Q: What does HSE06 give for Al3GaPAs2Sb (space group P1)?
A: The calculated band gap Eg is 1.7 eV.

Task: estimate the HSE06 result for the (11-20) surface of Sr6Rh2Ag (space group P-31m) (7.4 Å film).
Answer: calculated band gap Eg 0.0 eV

Q: What does LDA give for an isolated sheet of rhombohedral CoO8Cl2 (space group R-3) (number of layers: 1) (remark: doubtful: the gap is so narrow that the bands may be crossed or inverted)?
A: The calculated band gap Eg is 0.1 eV.

Task: estimate the PBEsol result for the (101) surface of tetragonal ZrCo2Ni4 (space group I4/mmm) (thickness t = 3.7 Å).
Answer: calculated band gap Eg 0.0 eV

Task: estimate the r2SCAN result for the (10-10) surface of rhombohedral Ru5Ni (space group R32) (thickness t = 5.3 Å).
Answer: calculated band gap Eg 0.0 eV

Task: estimate the vdW-DF-cx result for monoclinic Ba2SI2 (space group C2/m).
Answer: calculated band gap Eg 2.9 eV

Q: What does HISS give for TbPo (space group Fm-3m)?
A: The calculated band gap Eg is 0.0 eV.

Q: What does HSE06 give for monoclinic Nb2TaMo2W4 (space group C2/m)?
A: The calculated band gap Eg is 0.0 eV.

Q: What does r2SCAN+D3(BJ) give for an isolated sheet of hexagonal titanium(IV) sulfide (TiS2) (space group P6_3mc) (2-layer)?
A: The calculated band gap Eg is 0.2 eV.
As measured, TiS2 (P-3m1) has a band gap of 1.0 eV (film, 1 layer, ARPES).

Q: What does SCAN+rVV10 give for the (11-20) surface of Sr3Bi2 (space group P-3m1) (14.1 Å film)?
A: The calculated band gap Eg is 0.3 eV.

Task: estimate the HSE06 result for the (0001) surface of hexagonal Cu3In (space group P6_3/mmc) (thickness t = 6.4 Å).
Answer: calculated band gap Eg 0.0 eV

Task: estimate the r2SCAN result for Rh2CuAl8 (space group C2/m).
Answer: calculated band gap Eg 0.0 eV

Task: estimate the HSE06 result for the (100) surface of tetragonal Ta4CoSi (space group I422) (thickness t = 6.1 Å).
Answer: calculated band gap Eg 0.0 eV

Task: estimate the HISS result for a slab cut parallel to the (100) plane of TaWAu (roughly 8 Å in thickness, outermost Au sites occupied by Ag).
Answer: calculated band gap Eg 0.0 eV

Q: What does rVV10 give for TaMoWReSe8 (space group Pmm2)?
A: The calculated band gap Eg is 0.0 eV.

Q: What does PBEsol give for the (101) surface of Fe4CoGa (space group P4/mmm) (10.8 Å film)?
A: The calculated band gap Eg is 0.0 eV.

Q: What does HSE06 give for the (001) surface of orthorhombic Pt5Cu6Zn (space group Immm) (thickness t = 11.4 Å)?
A: The calculated band gap Eg is 0.0 eV.

Task: estimate the HSE06 result for cubic TaNbVW (space group F-43m).
Answer: calculated band gap Eg 0.0 eV

Q: What does OFR2 give for InAlCl6 (space group C2)?
A: The calculated band gap Eg is 4.0 eV.

Q: What does LDA give for a slab cut parallel to the (001) plane of Ir6NiGa5 (approx. thickness: 13 Å, orientation: {110} (parent cubic basis), substitution: Al for outermost Ga)?
A: The calculated band gap Eg is 0.0 eV.

Task: estimate the HSE06 result for a slab cut parallel to the (100) plane of ScZrIn (roughly 8 Å in thickness, outermost In sites occupied by Pb).
Answer: calculated band gap Eg 0.0 eV

Task: estimate the LDA result for the (10-10) surface of hexagonal Y2Ir3Ga (space group P6_3/mmc) (thickness t = 14.2 Å).
Answer: calculated band gap Eg 0.0 eV

Q: What does HSE06 give for Li2CuSn2 (space group I41/amd)?
A: The calculated band gap Eg is 0.0 eV.

Task: estimate the r2SCAN+D3(BJ) result for an isolated sheet of monoclinic BiSb3Se4Te2 (space group Cm) (number of layers: 1).
Answer: calculated band gap Eg 1.1 eV